Simulation summary

InAg4Sr [P-62m, no. 189], spin polarization neglected | r2SCAN | mean atomic volume 22.7 Å³/atom
Re2KON3 [Pm, no. 6], spin polarization neglected | r²SCAN+rVV10 | mean atomic volume 13.4 Å³/atom
CdV2O6 [Pm] | r²SCAN+rVV10 | mean atomic volume 13.6 Å³/atom [experiment: CdV2O6 (C2/m): volume 12.01 Å³/atom (diffraction)]
hexagonal magnesium boron nitride | r²SCANh | mean atomic volume 12.3 Å³/atom [experiment: volume 12.46 Å³/atom (diffraction)]
Zr3B2 [P63/mmc] | r2SCAN | mean atomic volume 15.6 Å³/atom
BaZrF6 [P63/mmc] | PBE | mean atomic volume 24.8 Å³/atom [experiment: BaZrF6 (Cmme): volume 15.02 Å³/atom (293 K, diffraction)]
Cs2NaTaTe4 [I-42m] | r²SCAN+rVV10 | mean atomic volume 40.7 Å³/atom
AlLiP2 [C2221, no. 20] | r²SCANh | mean atomic volume 17.8 Å³/atom
HgAgSI [Pmma, no. 51] | r²SCAN+rVV10 | mean atomic volume 28.7 Å³/atom [experiment: volume 29.06 Å³/atom (diffraction)]
Mg9La2Sb8 [C2, no. 5] | r²SCAN+rVV10 | mean atomic volume 29.6 Å³/atom
MnK4O3I2 [C2/m, no. 12] | r²SCAN+rVV10 | mean atomic volume 27.4 Å³/atom
Cs2Te5 [Cmcm, no. 63] | r²SCAN+rVV10 | mean atomic volume 41.7 Å³/atom
lithium hexafluoroferrate (Li3FeF6) [P-31c, no. 163] | r²SCAN+U | mean atomic volume 10.3 Å³/atom
copper(II) bromide (CuBr2) [C2/m, no. 12] | r²SCAN+rVV10 | mean atomic volume 25.1 Å³/atom [experiment: volume 25.58 Å³/atom (293 K, diffraction)]
Ta2Li4O7 [I4/mmm, no. 139] | r2SCAN | mean atomic volume 10.4 Å³/atom
ordered PtCd0.5Zn0.5 [P4/mmm, no. 123] | r2SCAN | mean atomic volume 15.6 Å³/atom [experiment: volume 15.22 Å³/atom (diffraction)]
PbCs2Se2 [C2/m, no. 12] | PBE | mean atomic volume 42.0 Å³/atom
lithium chromium oxide (LiCrO2) [I41/amd, no. 141] | r²SCAN+U | mean atomic volume 8.5 Å³/atom [experiment: LiCrO2 (R-3m): volume 8.76 Å³/atom (diffraction)]
Th2K5F13 [C2/m, no. 12] | r2SCAN | mean atomic volume 19.3 Å³/atom
Mn2Li3P2F [I4mm, no. 107] | r2SCAN | mean atomic volume 14.2 Å³/atom
Rb2TlCuF6 [Fm-3m] | r2SCAN | mean atomic volume 17.1 Å³/atom
Nb2Os5SnB2 [P4/mbm] | PBE | mean atomic volume 13.9 Å³/atom
Th3Ni4Sb4 [I-42m] | r2SCAN | mean atomic volume 24.5 Å³/atom
C6N4Cl4 [C2/m, no. 12] | r²SCAN+D4 | mean atomic volume 16.1 Å³/atom